[r²SCAN] Sc3Zr2Ga3 (space group P63/mcm): magnetic moment = 0.00 μB/atom
[PBE0] K₂ThF₆ (space group I4/mmm): magnetic moment = 0.00 μB/atom
[r2SCAN+U] MgNi2F9 (space group P1): formation energy = -2.15 eV/atom
[r²SCAN] MgHg₂ (space group I4/mmm): magnetic moment = 0.00 μB/atom
[r2SCAN+rVV10] RbNi(SeH)Se (space group Fmm2): magnetic moment = 0.00 μB/atom
[r²SCAN] Fe₃NiAs₄ (space group Pmc2₁): density = 7.74 g/cm³, energy above competing phases = 46 meV/atom, cohesive energy = 3.89 eV/atom, states at Fermi level = 0.30 per eV per atom
[RPBE] Rb₂WSe₄ (space group Pnma), compare: mixture: volume in RPBE = 41.46 Å³ per atom, formation energy in RPBE = -0.850 eV per atom
[GGA-PBE] CuAl2O4 (space group Fd-3m): density = 4.43 g/cm³, energy above competing phases = 63 meV/atom, cohesive energy = 5.50 eV/atom, states at Fermi level = 0.74 per eV per atom [experiment: density = 4.625 g/cm³ (spinel, X-ray density)]
[LDA] CsAc₂CuSe₄ (space group Cmcm), compare: mixture: calculated band gap in LDA = 0.99 eV
[GGA-PBE] ZrTa₂S₆ (space group P-31m): formation energy = -1.19 eV/atom
[r²SCAN] BaCu₂Ge₂ (space group I4/mmm), spin-restricted: bulk modulus = 67 GPa
[r²SCAN] cubic Cu2Se (space group Fm-3m): density = 7.11 g/cm³, cohesive energy = 3.47 eV/atom, states at Fermi level = 0.011 per eV per atom [experiment: density = 6.71 g/cm³ (berzelianite, cubic, specific gravity of mineral); Cu2Se (phase not stated): cohesive energy = 3.34 eV per atom (heats of formation)]
[r2SCAN+rVV10] K₂BaMgBi₂ (space group Pmc2₁): volume = 37.1 Å³/atom
[r2SCAN+U] NiFeF₆ (space group P4/m): volume = 13.0 Å³/atom
[r²SCAN] NaEu₂O₃ (space group Immm): volume = 15.2 Å³/atom
[the Hubbard-I limit (on PBEsol, with multiplets scaled to measurement)] BaEu₂PdO₅ (space group P4/mbm): charge-transfer energy from the filled bands to the 4f shell = 2.4 eV, valence of the lanthanide in the Hubbard-I limit = 3
[r²SCAN] Li₂CaSi (space group P6₃/mmc): density = 1.55 g/cm³, energy above competing phases = 117 meV/atom, cohesive energy = 2.74 eV/atom
[HSE] K₂CoO₃ (space group Cmce): largest atomic moment = 2.96 μB, magnetisation = 0.00 T, lead of parallel spins over the best other order = -212 meV per magnetic atom
[HSE] Ho₃AsS₆ (space group R3) (remark: 4f levels left out): calculated band gap = 2.56 eV
[r²SCAN] Lu₅IrBi₂ (space group I4/mcm): density = 11.75 g/cm³, energy above competing phases = 14 meV/atom, cohesive energy = 4.98 eV/atom, states at Fermi level = 0.25 per eV per atom
[PBE0] LiFe₂CrO₄ (space group C2): density = 5.24 g/cm³
[r²SCAN] Li₂Mg(CO₃)₂ (space group P-1): density = 2.56 g/cm³, energy above competing phases = 14 meV/atom, cohesive energy = 5.47 eV/atom
[r²SCAN] Mn2VSn (space group Fm-3m): magnetic moment = 1.25 μB/atom
[GGA-PBE] HfNbMo (space group P4₁22): magnetic moment = 0.00 μB/atom